First-principles data

formula  symmetry  case  functional  remark  result  experiment
NiCu2  C2/m  -  vdW-DF3-opt2  -  N(E) within ~0.2 eV of E_F 0.721 states/eV per atom  -
orthorhombic NbRuMo₂  #44  -  HSE12s  -  N(E) within ~0.2 eV of E_F 0.668 states/eV per atom; mean Fermi velocity ⟨v_F⟩ 5.233 10⁵ m/s  -
rhombohedral Ni₂SnSb  #166  -  LDA  -  N(E) within ~0.2 eV of E_F 0.612 states/eV per atom; mean Fermi velocity ⟨v_F⟩ 7.695 10⁵ m/s  -
tetragonal Zr₅TaIr₂  #115  on the lattice of Ti5TaIr2  PBEsol  -  N(E) within ~0.2 eV of E_F 0.824 states/eV per atom  -
trigonal LaAl₂B₂  #164  -  r2SCAN  -  N(E) within ~0.2 eV of E_F 0.467 states/eV per atom; intraband plasma frequency ω_p (isotropic average) 4.562 eV; bare in-plane plasma frequency ω_p,ab 4.523 eV; ω_p ∥ c 4.638 eV; bulk resistivity × MFP, directional mean 13.41 10⁻¹⁶ Ω m²; product of resistivity and electron mean free path in the ab plane 13.46 10⁻¹⁶ Ω m²  -
orthorhombic NbPd₂  #71  -  GAM  -  N(E) within ~0.2 eV of E_F 0.675 states/eV per atom; mean Fermi velocity ⟨v_F⟩ 4.844 10⁵ m/s; intraband plasma frequency ω_p (isotropic average) 5.299 eV; bulk resistivity × MFP, directional mean 9.361 10⁻¹⁶ Ω m²  -
A15 V₃Ge  #223  -1.5% uniaxial strain along [001], other dimensions held  WC  -  N(E) within ~0.2 eV of E_F 1.496 states/eV per atom  -
orthorhombic Sc₂Si₃  #44  -  PBEsol  -  N(E) within ~0.2 eV of E_F 0.435 states/eV per atom; intraband plasma frequency ω_p (isotropic average) 3.306 eV; bulk resistivity × MFP, directional mean 20.35 10⁻¹⁶ Ω m²  -
cubic IrCu₃  #221  -  WC  doubtful  N(E) within ~0.2 eV of E_F 0.737 states/eV per atom  -
fluorite-type nickel disilicide  -  +3% uniaxial strain along [110]  optB88-vdW  -  N(E) within ~0.2 eV of E_F 0.313 states/eV per atom; mean Fermi velocity ⟨v_F⟩ 6.896 10⁵ m/s; strain-induced change in total energy 3.993 meV per atom; uniaxial stress σ (positive in tension) 3.191 GPa  -
AuMnSb  P4/nmm  -  PBEsol+SOC  not the ground state  N(E) within ~0.2 eV of E_F 0.632 states/eV per atom; largest local spin magnetic moment μ_spin 3.091 μB; maximum absolute local orbital moment 0.053 μB  AuMnSb (F-43m): ordered moment = 4.2 μB (for Mn)
Nb2Ta2CN3  P3m1  on the lattice of Nb2Mo2CN3  r²SCAN+SOC  -  N(E) within ~0.2 eV of E_F 0.463 states/eV per atom  -